Calculated properties

MnCo4Ni3 (P-4m2) (-1.5% biaxial strain in the (100) plane) was studied in PET-OMat-S (machine-learned potential), where its average volume per atom equals 10.9 Å3/atom. 4H-carborundum (P6_3mc) (at 2.5 GPa) was studied in Tersoff (force field), where its average volume per atom equals 10.2 Å3/atom. As measured, SiC (R3m) at ambient pressure has a volume of 10.35 Å³/atom (diffraction).